Computed values

Q: What does hybrid DFT (HSE06) give for Ba6InGaO10 (No. 121) (+3% biaxial (001) strain at constant perpendicular cell length)?
A: The computed Eg is 0.00 eV.

Q: What does hybrid DFT (HSE06) give for Cd3ZnTe4 (Amm2) (+1.5% uniaxial strain along [100])?
A: The maximum distance from Te to its first-shell neighbors is 2.853 angstrom and the ⟨ε⊥⟩ is -0.468 %.

Task: estimate the DFT (r2SCAN) result for AgCuBr6 (No. 149).
Answer: frequency of the lowest Γ-point optical mode (negative values denote imaginary frequencies) 47.40 1/cm

Task: estimate the DFT (r2SCAN) result for AlCoCuNi (Pmmm).
Answer: V/N 11.3 Å³ per atom

When CrSi2 (P6222) is measured, the highest zone-centre phonon is 456 cm⁻¹ (the highest Raman-active mode, at 295 K, by Raman spectroscopy, on a single crystal).
Task: estimate the DFT (r2SCAN) result for C40 CrSi2 (P6222) (-3% biaxial strain in the (0001) plane) (remark: without LO-TO splitting).
Answer: highest Γ-point phonon frequency 522 1/cm

Q: What does r2SCAN+D3(BJ)-ATM+SOC give for CsKRb2Mg4Bi4 (No. 107)?
A: The V/N is 35.4 Å³ per atom.

Task: estimate the DFT-PBEsol result for pyrite-type MgO2 (ε_biax = -3% in the (001) plane).
Answer: E_strained − E_unstrained 17.35 meV atom⁻¹ and average in-plane normal stress (+ tensile, − compressive) -9.878 GPa

Task: estimate the B3PW91 result for CsNaLiSb (No. 160).
Answer: computed smallest valence-to-conduction band gap at the same k-point 1.200 eV

Task: estimate the GLLB-SC result for Mg3ZnSe4 (No. 215).
Answer: average electron effective mass 0.21 m₀

Q: What does PET-OMAD-S (machine-learned potential) give for GaAl5P3Bi3 (No. 25)?
A: The frequency of the lowest Γ-point optical mode (negative values denote imaginary frequencies) is 26.20 1/cm.

Q: What does DFT (r2SCAN) give for Na2YAgI5Br (No. 1)?
A: The V/N is 37.9 Å³ per atom.

Task: estimate the GAM result for Ti5Si (Cmmm).
Answer: V/N 15.8 Å³ per atom

Q: What does DFT-PBEsol give for Ba2Ag5LaSe5S (No. 8)?
A: The V/N is 24.8 Å³ per atom.

Q: What does hybrid DFT (HSE06) give for YSeF (Pnma)?
A: The computed Eg is 3.41 eV.

Task: estimate the DFT (r2SCAN) result for Cd5NiO6 (No. 12).
Answer: magnetic moment per atom 0.17 μB per atom

Task: estimate the DFT (r2SCAN) result for Ti4RhPd (No. 123) (-3% biaxial (001) strain at constant perpendicular cell length) (remark: without LO-TO splitting).
Answer: highest Γ-point phonon frequency 355 1/cm

Task: estimate the DFT (r2SCAN) result for ScInN2 (Pmmn) (remark: doubtful).
Answer: hole effective mass mh* harmonically averaged over directions 0.595 m₀

Task: estimate the vdW-DF-cx result for WNi2 (No. 71).
Answer: E_form -0.11 eV per atom

Task: estimate the PET-OMAD-S (machine-learned potential) result for Ag2TeS (No. 36).
Answer: V/N 23.6 Å³ per atom

Task: estimate the DFT (r2SCAN) result for SrMg2TeO6 (No. 148) (at 10 GPa).
Answer: static k value 10.4

Task: estimate the GW (G0W0 from HSE06) result for Sc2AlN3 (P-3m1) (-0.5% biaxial strain in the (0001) plane).
Answer: computed Eg 1.68 eV

Q: What does r2SCAN+SOC give for RbMg4P2Bi (R-3m)?
A: The computed Eg is 0.91 eV.

Q: What does PET-MAD-S 1.6 (machine-learned potential) give for MgIr2ZnGa2 (No. 164)?
A: The E_form is -0.43 eV per atom.

Task: estimate the GW (G0W0 from PBE) result for LaYCN2O2 (No. 156) (at 15 GPa).
Answer: computed Eg 5.06 eV